HSE06+TS (on r²SCAN+D4's structures) predicts that 1T-zirconium(IV) telluride (scheme: MBD-FI, parts: layers) has an interlayer binding energy at the HSE06+TS level of 28.16 meV Å⁻².
HSE gives SrAuO2 [C2/m] a calculated E_g^dir of 2.94 eV and a calculated band-gap energy (incl. SOC) of 2.82 eV.
r²SCAN predicts that LaNi2Si [R-3m] has an rms Fermi velocity of 5.47 10⁵ m/s, a plasma frequency ω_p along a of 5.61 eV, an intraband plasma frequency for b-axis polarisation of 5.61 eV and a c-axis plasma frequency of 3.19 eV.
r²SCAN gives the (121) surface of silver palladium platinum sulfide AgPd₂PtS₄ [P4₂/m, no. 84] a surface energy σ of 0.75 J m⁻².
GGA-PBEsol gives La₄Ga₂O₉ cuspidine a cell volume per atom of 16.0 Å^3/atom. Experiment gives it a volume of 16.34 Å³/atom (diffraction).
r²SCAN gives ZrZnGa₂ intermetallic [P4/mmm, no. 123] a formation energy of -0.53 eV atom⁻¹.
r²SCAN with independent particles and HSE06's gap, at long wavelengths predicts that the strontium tin arsenide Sr₁₄Sn₃As₁₂ [R3, no. 146] (gap: HSE06, wavelength: 589, thickness: 500) has a n(0) (IPA) of 3.06 and a Δn(ω→0) in the IPA of 0.097.
r²SCAN+rVV10 predicts that Y₂Cd intermetallic [I4/mmm, no. 139] has an equilibrium crystal shape (ECS) elongation of 1, a flatness of the crystal's equilibrium form of 1, a mean surface energy of the equilibrium morphology of 1.15 J m⁻², an energy of formation of a 5 nm nanocrystal of 0.008 eV atom⁻¹ and a sphericity of the equilibrium crystal shape of 0.94.